DFT results

PBEsol run on TiNiCuAl (F-43m), +0.5% biaxial strain in the (001) plane finished: density of states N(E) averaged over approximately EF ± 0.2 eV = 0.513 states/eV per atom, Fermi velocity averaged over the Fermi surface = 3.135 10⁵ m/s, E_strained − E_unstrained = 0.336 meV atom⁻¹, mean in-plane stress σ∥ (positive = tensile) = 0.814 GPa
optB88-vdW run on LaIr₃Ni₂ (P6/mmm) finished: density of states N(E) averaged over approximately EF ± 0.2 eV = 0.916 states/eV per atom
LDA run on VNi₅ (Cmmm) finished: density of states N(E) averaged over approximately EF ± 0.2 eV = 1.073 states/eV per atom
PBEsol run on Ba2PdLi (R3m) finished: density of states N(E) averaged over approximately EF ± 0.2 eV = 0.984 states/eV per atom, Fermi velocity averaged over the Fermi surface = 2.660 10⁵ m/s
optPBE-vdW run on IrRh₃ (I4/mmm) finished: density of states N(E) averaged over approximately EF ± 0.2 eV = 1.271 states/eV per atom, Fermi velocity averaged over the Fermi surface = 4.737 10⁵ m/s
PBEsol run on CsCd₂ (Imma) finished: density of states N(E) averaged over approximately EF ± 0.2 eV = 0.726 states/eV per atom, Hill-averaged shear modulus GH = 7.15 GPa, Young's modulus (Voigt–Reuss–Hill average) = 18.56 GPa, Voigt-Reuss-Hill Poisson ratio ν_VRH = 0.299, isotropic aggregate VP = 2.089 km/s, transverse acoustic velocity vT in polycrystalline form = 1.119 km/s
PBEsol run on Sc3Zr (Cmmm) finished: density of states N(E) averaged over approximately EF ± 0.2 eV = 1.594 states/eV per atom, Fermi velocity averaged over the Fermi surface = 2.189 10⁵ m/s, Hill-averaged shear modulus GH = 29.88 GPa, Young's modulus (Voigt–Reuss–Hill average) = 77.65 GPa, free-carrier plasma energy averaged over all directions = 3.617 eV, product of resistivity and electron mean free path, averaged over directions = 10.52 10⁻¹⁶ Ω m²
r2SCAN+SOC run on NbW₃ (Immm), at 6 GPa finished: density of states N(E) averaged over approximately EF ± 0.2 eV = 0.363 states/eV per atom, Fermi velocity averaged over the Fermi surface = 7.735 10⁵ m/s
HSE06 run on LaPt₄Al₃ (R3̄m) finished: density of states N(E) averaged over approximately EF ± 0.2 eV = 0.238 states/eV per atom
WC run on TaCo2Al (Fm-3m) finished: density of states N(E) averaged over approximately EF ± 0.2 eV = 0.381 states/eV per atom, Fermi velocity averaged over the Fermi surface = 3.150 10⁵ m/s, spin polarisation near the Fermi level = 30.62 %, maximum atom-resolved spin moment = 0.992 μB [experimental value: ordered moment 0.75 μB (for Co)]
rMS-RPBEl run on NiPdAgIn (Pmmm) finished: density of states N(E) averaged over approximately EF ± 0.2 eV = 0.287 states/eV per atom
LAK run on Ag₂RuBr₆ (Fm3̄m), lattice fixed to that of K₂RuBr₆ finished: density of states N(E) averaged over approximately EF ± 0.2 eV = 0.519 states/eV per atom, spin polarisation near the Fermi level = -100 %, maximum atom-resolved spin moment = 1.470 μB
HSE06 run on Pd₅Sn (C2/m), under biaxial strain of +3% in the (010) plane finished: density of states N(E) averaged over approximately EF ± 0.2 eV = 0.374 states/eV per atom, E_strained − E_unstrained = 9.051 meV atom⁻¹, mean in-plane stress σ∥ (positive = tensile) = 2.788 GPa
mBEEF run on ZrIrGe (P6̄m2) finished: density of states N(E) averaged over approximately EF ± 0.2 eV = 0.691 states/eV per atom, Fermi velocity averaged over the Fermi surface = 3.881 10⁵ m/s
PBEsol run on Sc₄La (I4/m) finished: density of states N(E) averaged over approximately EF ± 0.2 eV = 1.704 states/eV per atom, Hill-averaged shear modulus GH = 21.71 GPa, Young's modulus (Voigt–Reuss–Hill average) = 56.55 GPa, elastic tensor component C11 = 72.31 GPa, elastic tensor component C12 = 30.99 GPa, elastic tensor component C13 = 41.03 GPa
HSE06 run on MoCu2 (Fd-3m), on the lattice of MoNi2 finished: density of states N(E) averaged over approximately EF ± 0.2 eV = 0.603 states/eV per atom